Computed values

1. rutile germanium oxide: r2SCAN+D3(BJ) (remark: without LO-TO splitting) highest optical phonon frequency at Γ 864 cm^-1 [observed: highest zone-centre phonon = 870 cm⁻¹ (rutile, B2g Raman)]
2. FrCs$_{3}$Br$_{4}$ (space group Cmmm, No. 65): HSE06 enthalpy of formation -1.95 eV/atom
3. Ti$_{3}$Ru$_{2}$Ir (space group P4/mmm, No. 123): PET-OMAD-S (machine-learned potential) lowest optical phonon frequency at Γ (imaginary shown as negative) 96.75 cm^-1
4. AuCa (space group Cmcm, No. 63): r2SCAN+D4 cell volume per atom 27.8 Å3/atom
5. CaPdAg$_{4}$ (space group F$\bar{4}$3m, No. 216), ε$_{biax}$ = +0.5% in the (111) plane: SevenNet-l3i5 (machine-learned potential) cell volume per atom 19.9 Å3/atom
6. Fr2S3 (space group Cmc21): r2SCAN mass density 4.852 g/cm^3, average distance from each atom to its closest neighbor 2.667 Å, lattice constant a 7.817 Å, lattice parameter b 11.43 Å, c-axis length 8.311 Å, average nearest-neighbor distance for sulfur atoms 2.089 Å
7. Al$_{2}$InB$_{2}$As$_{5}$ (space group Cm, No. 8): r2SCAN+rVV10 hole effective mass (harmonic mean over directions) 0.316 m0, energy relative to the composition-weighted average of Al$_{3}$B$_{2}$As$_{5}$ and In$_{3}$B$_{2}$As$_{5}$ in their Imm2 forms 6.186 meV atom⁻¹
8. SrTa2O6 (space group C2/m): PBEsol cell volume per atom 14.6 Å3/atom [observed: SrTa2O6 (Pnma): volume = 13.12 Å³/atom (diffraction)]
9. K$_{2}$Zn$_{2}$PAs (space group P$\bar{6}$m2, No. 187): r2SCAN enthalpy of formation -0.59 eV/atom
10. Al$_{2}$PSbO$_{8}$ (space group Cmmm, No. 65): MACE-MPA-0 (machine-learned potential) Voigt–Reuss–Hill shear modulus 138.9 GPa, Hill Young's modulus E$_{H}$ 342.4 GPa, Poisson's ratio (Voigt–Reuss–Hill average) 0.233, aggregate compressional wave velocity V$_{P}$ 8.979 km/s, isotropic aggregate V$_{S}$ 5.300 km/s, Debye temperature from elastic constants 829.4 K
11. orthorhombic lanthanum indium oxide (space group Pnma, No. 62): HSE06 theoretical lowest direct band-gap energy E$_{dir}$ 4.315 eV
12. Ba$_{2}$GaTaO$_{6}$ (space group P4/mmm, No. 123): PBEsol (remark: doubtful) electron effective mass m* 0.41 m0
13. CuZnAlSe3 (space group Cm): MS2 (remark: doubtful: it includes the strain energy of another functional's geometry) enthalpy of formation -0.63 eV/atom
14. Ga2Al2As3Sb (space group C2), -3% biaxial strain in the (001) plane: r2SCAN+rVV10 cell volume per atom 23.2 Å3/atom
15. B$_{4}$PAsSb$_{2}$ (space group R3m, No. 160), +1% axial strain in the [11$\bar{2}$0] direction: PET-OMAD-S+D3(BJ) (machine-learned potential) energy relative to the unstrained structure 0.981 meV atom⁻¹, uniaxial stress (tension positive) 2.100 GPa
16. 1T-vanadium(IV) sulfide, +1.2% axial strain in the [11$\bar{2}$0] direction: HSE06+D3(BJ) cell volume per atom 16.6 Å3/atom